Simulation summary

| Compound | Space group | Case | Functional | Result | experimental value |
|---|---|---|---|---|---|
| BaCaGeS4 | P2_1/m, monoclinic | - | DFT-HSE06 | calculated widest DOS gap near the Fermi level E_F 3.579 eV; calculated ε(lowest unoccupied) − ε(highest occupied) 3.579 eV | - |
| 6H-ZnS | P63mc | - | DFT-HSE06 | calculated widest DOS gap near the Fermi level E_F 3.408 eV; calculated ε(lowest unoccupied) − ε(highest occupied) 3.408 eV | band gap 3.84 eV (6H) |
| K2HgSnSe4 | I-42m | In substituting for Hg, 1 in 4 | DFT-HSE06 | calculated widest DOS gap near the Fermi level E_F 2.108 eV | undoped K2HgSnSe4 (tetragonal): band gap 2.01 eV |
| In2Ga3AlAs6 | P-4m2, tetragonal | Hg_Ga (site 2 of 2), 1 in 6 | DFT-HSE06 | calculated widest DOS gap near the Fermi level E_F 0.619 eV; calculated ε(lowest unoccupied) − ε(highest occupied) 0.000 eV | - |
| GdNbO4 | C2/c | - | PBEsol+U | calculated widest DOS gap near the Fermi level E_F 3.457 eV; calculated ε(lowest unoccupied) − ε(highest occupied) 3.457 eV | band gap 4.93 eV (monoclinic fergusonite, powder, UV-vis diffuse reflectance) |
| Sr3SiO | Pnma | P substituting for O, 12.5% P | DFT-HSE06 | calculated widest DOS gap near the Fermi level E_F 0.935 eV; calculated ε(lowest unoccupied) − ε(highest occupied) 0.000 eV | Sr3SiO (Pnma): optical gap 0.84 eV (from a Tauc plot for a direct gap, at room temperature, by diffuse reflectance, on a pressed powder) |
| WCl3Br | C2/m | - | TASK | calculated widest DOS gap near the Fermi level E_F 1.209 eV; calculated ε(lowest unoccupied) − ε(highest occupied) 0.563 eV | - |
| In2Ga5Sb7 | R3m, rhombohedral | - | DFT-HSE06 | calculated widest DOS gap near the Fermi level E_F 0.254 eV; calculated ε(lowest unoccupied) − ε(highest occupied) 0.254 eV | - |
| CsCrTe2 | R3m, rhombohedral | V_Cr^{0}, 28-atom cell | HSEsol | calculated widest DOS gap near the Fermi level E_F 0.574 eV; calculated ε(lowest unoccupied) − ε(highest occupied) 0.000 eV; total magnetization of the cell 15 Bohr magnetons; largest single-site spin moment (m_max) 3.405 Bohr magnetons | - |
| Cs2MoF6 | P-3m1, trigonal | H_i^{0}, 27-atom cell | SCAN+rVV10 | calculated widest DOS gap near the Fermi level E_F 3.610 eV; calculated ε(lowest unoccupied) − ε(highest occupied) 0.000 eV | - |
| NaLiZnO2 | P3m1 | Mg substituting for Na, 1 in 9 | DFT-HSE06 | calculated widest DOS gap near the Fermi level E_F 3.133 eV; calculated ε(lowest unoccupied) − ε(highest occupied) 0.000 eV | - |
| InRhF6 | R-3 | - | AM05 | calculated widest DOS gap near the Fermi level E_F 1.404 eV; calculated ε(lowest unoccupied) − ε(highest occupied) 1.404 eV | - |
| Sc2InN3 | P2/m | Ga substituting for In, 1 in 4 | DFT-HSE06 | calculated widest DOS gap near the Fermi level E_F 1.910 eV; calculated ε(lowest unoccupied) − ε(highest occupied) 1.910 eV | - |
| Mg2SeI2 | - | sheet | DFT-PBEsol | calculated widest DOS gap near the Fermi level E_F 2.573 eV; calculated ε(lowest unoccupied) − ε(highest occupied) 2.573 eV | - |
| Hf2TiSiC4 | P3m1, trigonal | - | DFT-HSE06 | calculated widest DOS gap near the Fermi level E_F 1.573 eV; calculated ε(lowest unoccupied) − ε(highest occupied) 1.573 eV | - |
| ordered Mg0.5Cd0.5Se | P-4m2, tetragonal | - | DD-RSH-CAM | calculated widest DOS gap near the Fermi level E_F 3.101 eV; calculated ε(lowest unoccupied) − ε(highest occupied) 3.101 eV | - |
| Sr2AsCl | R-3m, rhombohedral | Li_i^{0}, 28-atom cell | DFT (LDA) | calculated widest DOS gap near the Fermi level E_F 1.185 eV; calculated ε(lowest unoccupied) − ε(highest occupied) 0.000 eV | - |
| Y2HfO5 | C2/c, monoclinic | Ta_Hf, 1 in 4 | DFT-HSE06 | calculated widest DOS gap near the Fermi level E_F 4.250 eV; calculated ε(lowest unoccupied) − ε(highest occupied) 1.718 eV; total magnetization of the cell 1 Bohr magnetons; largest single-site spin moment (m_max) 0.437 Bohr magnetons | - |
| Mn2GeBr6 | C2/m, monoclinic | S_Br (next to 2 Ge and 1 Mn), 1 in 24 | DFT-HSE06 | calculated widest DOS gap near the Fermi level E_F 2.569 eV; calculated ε(lowest unoccupied) − ε(highest occupied) 0.944 eV; total magnetization of the cell 39 Bohr magnetons; largest single-site spin moment (m_max) 4.560 Bohr magnetons | - |
| TiSn3S7Se | R3m, rhombohedral | V_S^{0} (site 1 of 3), 24-atom cell | DFT-HSE06 | calculated widest DOS gap near the Fermi level E_F 0.595 eV; calculated ε(lowest unoccupied) − ε(highest occupied) 0.595 eV | - |
| tetragonal BaTiO3 | - | S_O (next to 1 Ti), 8.33% S | DD-r²SCANH | calculated widest DOS gap near the Fermi level E_F 3.303 eV; calculated ε(lowest unoccupied) − ε(highest occupied) 3.303 eV | undoped BaTiO3 (P4mm): band gap 3.2 eV |
| KSe | P-62m, hexagonal | Ca_K (site 1 of 2), 1 in 18 | DFT-HSE06 | calculated widest DOS gap near the Fermi level E_F 0.895 eV; calculated ε(lowest unoccupied) − ε(highest occupied) 0.000 eV | - |
| Cd3SeTe2 | P6_3mc, hexagonal | S_Te (site 2 of 2), 1 in 12 | HISS | calculated widest DOS gap near the Fermi level E_F 1.454 eV; calculated ε(lowest unoccupied) − ε(highest occupied) 1.454 eV | - |
| Al6N2P3As | Cm, monoclinic | Zn_Al (site 6 of 6), 1 in 18 | TASK | calculated widest DOS gap near the Fermi level E_F 1.303 eV; calculated ε(lowest unoccupied) − ε(highest occupied) 0.000 eV | - |